First-principles data

At the HSE06@PBE level, a (0001)-oriented surface of ilmenite-type MgSnO3 (d_slab = 18.6 Å) shows an electron affinity of 2.5 eV. According to PBE, a (11-20)-oriented surface of WC-type VN (d_slab = 5.4 Å) (remark: doubtful: it includes the strain energy of another functional's geometry) has a surface energy of 3.3 J m⁻². According to LDA, a nanosheet of MnP2SnSe6 has a total magnetic moment per atom of 0.5 Bohr magnetons per atom. According to rev-vdW-DF2, Hf2TaNbTe8 (C2/m) has a DOS within ~0.4 eV of E_F of 0.533 states/eV per atom and a ΔE_mix vs. P2/m HfTaTe4 and P2/m HfNbTe4 of -0.485 meV per atom. According to r2SCAN+rVV10, In5P3As2 (Cm) has a calculated largest spacing between adjacent energy levels near the Fermi level of 0.584 eV and a calculated E_LUMO − E_HOMO of 0.584 eV. In the lab, In5P3As2 (alloy, F-43m) shows a band gap of 0.93 eV (film, 4 K, photoluminescence). At the LDA level, aluminum replacing indium (AlIn) (4-fold site) in tetragonal InTe (doped with 6.25% aluminum) shows a calculated E_LUMO − E_HOMO of 0.000 eV. According to SevenNet-0 (machine-learned potential), a neutral molybdenum vacancy (VMo) in MoSiC2 (P6_3mc) (32-site supercell, all Δμ = 0 relative to the elemental phases) has an E_form of 3.9 eV. At the PBEsol level, a (110)-oriented surface of CaSO4 (F-43m) (d_slab = 6.0 Å) shows a VBM depth below vacuum of 7.5 eV. According to PET-OMAD-S+D3(BJ) (machine-learned potential), Al4As3P (P-43m) has an incompressibility of 77 GPa. At the GFN1-xTB (tight binding) level, WMoSeS3 (P3m1) shows an incompressibility of 57 GPa. According to PBE, RhAuPb4 (I422) has a DOS within ~0.4 eV of E_F of 0.498 states/eV per atom. According to revPBE, a (100)-oriented surface of WGeSi (Cmmm) (d_slab = 9.2 Å) (remark: doubtful) has a DOS within ~0.2 eV of E_F of 0.525 states/eV per atom. According to HSE06@PBE, the (110) surface of GeSiO4 (C2221) (10.2 Å film) has an electron affinity of 3.9 eV. At the LDA level, TiSnF8 (Cmmm) (remark: doubtful) shows a direction-averaged hole mass m_h (harmonic mean) of 3.331 m_e. At the PBEsol level, CuAl2SiN4 (P-6m2) shows a V/N of 10 Å^3/atom. According to LDA, a slab model of the (100) surface of MgF2 (around 9 Å in thickness) has a calculated band-gap energy of 6.1 eV. At the MS2 level, a neutral titanium-on-niobium antisite defect (TiNb) in TiTaNbC3 (P3m1) (24-atom host supercell) shows a DOS within ~0.4 eV of E_F of 0.305 states/eV per atom. At the vdW-DF-cx level, a sheet of CrSeTe (P3m1) (2 layers) shows a DOS within ~0.2 eV of E_F of 0.522 states/eV per atom, a spin polarization near the Fermi level of 64.19 % and a maximum local spin moment of 2.610 Bohr magnetons. At the PBE0@PBE level, antimony replacing lead (SbPb) in PbF2 (Fm-3m) (1 in every 8 substituted) shows a calculated E_LUMO − E_HOMO of 2.707 eV, a total spin moment m_s of the cell of 1 Bohr magnetons and a maximum local spin moment of 0.308 Bohr magnetons. At the PBE level, neutral carbon in an interstitial position (C_i) in B2 RuAl (Pm-3m) (Ru-rich environment, 32 atoms per supercell) shows an E_form of 1.2 eV. According to HSE06@PBE, a nanosheet of α-PtO2 (P6_3mc) (2 layers thick) has an electron affinity of 5.1 eV. According to r2SCAN+D3(BJ), a nanosheet of HfPtS4 (P2/m) (2 layers thick) (remark: doubtful: the cells may differ in a second way, such as a distortion that only some of them made, so their differences needn't come from the stated change) has a direction-averaged hole mass m_h (harmonic mean) of 0.625 m_e. According to PBEsol, a (110)-oriented surface of CrB4 (Immm) (d_slab = 4.9 Å) has a WF of 5.3 eV. According to PBEsol, TaSiC2 (P6_3mc) (remark: without LO-TO splitting) has a highest-frequency Γ mode without LO–TO splitting of 730 cm^-1.